First-principles data

Task: estimate the PBEsol result for RbPS3 (Immm).
Answer: cell volume per atom 27.1 Å^3/atom

Q: What does optB86b-vdW give for Zr3Cu (P4/mmm)?
A: The cell volume per atom is 19.9 Å^3/atom.

Task: estimate the LDA result for CoAuSn2 (P-3m1, #164).
Answer: cell volume per atom 18.5 Å^3/atom

Q: What does HSE06 give for Zn4Sn3GeN8 (P1, #1)?
A: The cell volume per atom is 12.9 Å^3/atom.

Q: What does r2SCAN give for Co5Al4Ge (P4/mmm, #123)?
A: The cell volume per atom is 11.4 Å^3/atom.

Task: estimate the r2SCAN result for hcp Au.
Answer: cell volume per atom 17.6 Å^3/atom
As measured, it has a volume of 17.77 Å³/atom (diffraction).

Task: estimate the LDA result for Mg5S3Se2 (Cm) (+2.4% biaxial strain in the (001) plane).
Answer: cell volume per atom 23.6 Å^3/atom

Q: What does HSE06 give for eta-AuSn4 (Ccce) (+1.6% biaxial strain in the (001) plane)?
A: The cell volume per atom is 25.8 Å^3/atom.
Experiment gives unstrained AuSn4 (Aea2) a volume of 24.84 Å³/atom (diffraction).

Q: What does r2SCAN give for ordered AlAs0.6Sb0.4 (Imm2, #44) (remark: doubtful: two programs disagree under PBEsol)?
A: The cell volume per atom is 25.3 Å^3/atom.

Q: What does PET-MAD-S 1.6 (machine-learned potential) give for Nb2Ti2CN2 (Imm2, #44)?
A: The cell volume per atom is 11.6 Å^3/atom.

Task: estimate the PBEsol result for Ta2WGe6 (C222).
Answer: cell volume per atom 15.5 Å^3/atom

Q: What does HSE06 give for Cs2CuAuO4 (Amm2, #38)?
A: The cell volume per atom is 23.7 Å^3/atom.

Q: What does TM give for GaAl2Bi3 (Imm2, #44)?
A: The cell volume per atom is 31.6 Å^3/atom.

Task: estimate the PBEsol result for HfAu2 (P6/mmm, #191).
Answer: cell volume per atom 18.0 Å^3/atom

Task: estimate the HSE06 result for Ta3ZrC4 (Pmmm, #47).
Answer: cell volume per atom 11.4 Å^3/atom

Q: What does LDA give for W2GaSi3 (P4mm)?
A: The cell volume per atom is 13.6 Å^3/atom.

Q: What does GFN1-xTB (tight binding) give for In7PAs6 (R3m)?
A: The cell volume per atom is 27.9 Å^3/atom.

Task: estimate the SevenNet-0 (machine-learned potential) result for ordered In0.5Al0.5Sb (R3m, #160).
Answer: cell volume per atom 33.3 Å^3/atom

Q: What does rVV10 give for ordered SnS1.75Se0.25 (Cm, #8)?
A: The cell volume per atom is 24.2 Å^3/atom.

Task: estimate the SCAN result for NaBeAs (P6_3/mmc, #194).
Answer: cell volume per atom 18.4 Å^3/atom
In the lab, it shows a volume of 18.85 Å³/atom (diffraction).

Q: What does HSE06 give for SrMgZnSi2 (I-4m2, #119)?
A: The cell volume per atom is 20.8 Å^3/atom.

Task: estimate the r2SCAN result for PtZn2Cu (Cmmm).
Answer: cell volume per atom 13.5 Å^3/atom

Q: What does r2SCAN give for Nb2AuC (R-3m) (+0.5% biaxial strain in the (10-10) plane)?
A: The cell volume per atom is 15.1 Å^3/atom.

Q: What does AM05 give for V2Co3 (I4/mmm) (at 16 GPa)?
A: The cell volume per atom is 10.4 Å^3/atom.

Task: estimate the PBEsol result for LaYMo2N6 (Pm, #6) (-2.4% strain applied along the [001] axis).
Answer: cell volume per atom 15.7 Å^3/atom

Task: estimate the r2SCAN result for ordered Sr2Ge0.5Sn0.5 (R-3m, #166).
Answer: cell volume per atom 40.0 Å^3/atom

Q: What does r2SCAN give for KLiSe (P-6m2, #187)?
A: The cell volume per atom is 25.9 Å^3/atom.
Experiment gives KLiSe (P4/nmm) a volume of 24.62 Å³/atom (diffraction).

Task: estimate the PBEsol result for ZrAuIn (F-43m, #216).
Answer: cell volume per atom 22.1 Å^3/atom

Q: What does HSE06 give for Al2GaAsP2 (I-4m2, #119)?
A: The cell volume per atom is 21.3 Å^3/atom.

Task: estimate the LDA result for HfAu4Al3 (P4/mmm, #123).
Answer: cell volume per atom 16.3 Å^3/atom

Q: What does HSE06 give for BaSrZnAsSb (Pm, #6)?
A: The cell volume per atom is 33.5 Å^3/atom.

Q: What does MACE-MPA-0 (machine-learned potential) give for Ag3PdNi (P2/m, #10) (at 8 GPa)?
A: The cell volume per atom is 15.1 Å^3/atom.